{"compound": "CdZnW2O8", "space_group": "P2", "system": "point defect F(O) (site 2 of 4), 12.5% F", "method": "DFT (PBE)", "calculated largest energy gap near the Fermi level [eV]": 2.772, "calculated E_gap (HOMO-LUMO) [eV]": 0.000}
{"compound": "Al3InGa2N6", "space_group": "P1", "system": "point defect Mn(Al) (site 2 of 3), 1 in 9", "method": "HSEsol", "remark": "doubtful", "calculated largest energy gap near the Fermi level [eV]": 1.612}
{"compound": "tetragonal rutile tin dioxide", "system": "point defect V(O)^{0}, 24-atom cell", "measured": "undoped SnO2 (rutile, P42/mnm): band gap 3.7 eV (0 K)", "method": "r²SCAN+rVV10", "calculated largest energy gap near the Fermi level [eV]": 1.426, "calculated E_gap (HOMO-LUMO) [eV]": 1.426}
{"compound": "In3GaAl2N6", "space_group": "P3m1", "method": "hybrid DFT (HSE06)", "calculated largest energy gap near the Fermi level [eV]": 1.262, "calculated E_gap (HOMO-LUMO) [eV]": 1.262}
{"compound": "lithium fluoride", "space_group": "Fm-3m", "measured": "band gap 14.0 eV", "method": "PBE0@PBE", "calculated largest energy gap near the Fermi level [eV]": 12.30, "calculated E_gap (HOMO-LUMO) [eV]": 12.30}
{"compound": "Ba2ZrSnO6", "space_group": "Fm-3m", "system": "vanadium atom occupying a Zr lattice site, 1 in 4", "measured": "undoped BaZr0.5Sn0.5O3 (alloy, Pm-3m): band gap 4.2 eV (UV-vis diffuse reflectance at room temperature)", "method": "DFT (PBE)", "calculated largest energy gap near the Fermi level [eV]": 1.938, "calculated E_gap (HOMO-LUMO) [eV]": 0.000}
{"compound": "Li4GeSiS6", "space_group": "Cm", "method": "HSE06@PBE", "calculated largest energy gap near the Fermi level [eV]": 3.379, "calculated E_gap (HOMO-LUMO) [eV]": 3.379}
{"compound": "PbFe2TiO6", "space_group": "R3", "method": "DFT (PBE)", "calculated largest energy gap near the Fermi level [eV]": 0.885, "calculated E_gap (HOMO-LUMO) [eV]": 0.885}
{"compound": "ordered Sn0.5Si0.5C", "space_group": "P3m1", "system": "point defect V(Si)^{0}, 36-atom cell", "method": "revTPSS", "calculated largest energy gap near the Fermi level [eV]": 1.764, "calculated E_gap (HOMO-LUMO) [eV]": 0.000}
{"compound": "GaAlBAs3", "space_group": "P3m1", "system": "point defect Si(Ga), 1 in 9", "method": "DFT (PBE)", "calculated largest energy gap near the Fermi level [eV]": 0.278, "calculated E_gap (HOMO-LUMO) [eV]": 0.000}
{"compound": "ordered In0.5Ga0.5N", "space_group": "P3m1", "system": "point defect N(i)^{0}, 36-atom cell", "measured": "In0.5Ga0.5N (alloy, wurtzite, P63mc): band gap 1.75 eV (film, 295 K, optical absorption)", "method": "PBEsol+D3", "calculated largest energy gap near the Fermi level [eV]": 0.406, "calculated E_gap (HOMO-LUMO) [eV]": 0.000}
{"compound": "ReSTe", "space_group": "I-4m2", "method": "PBEsol0", "calculated largest energy gap near the Fermi level [eV]": 1.253, "calculated E_gap (HOMO-LUMO) [eV]": 1.253}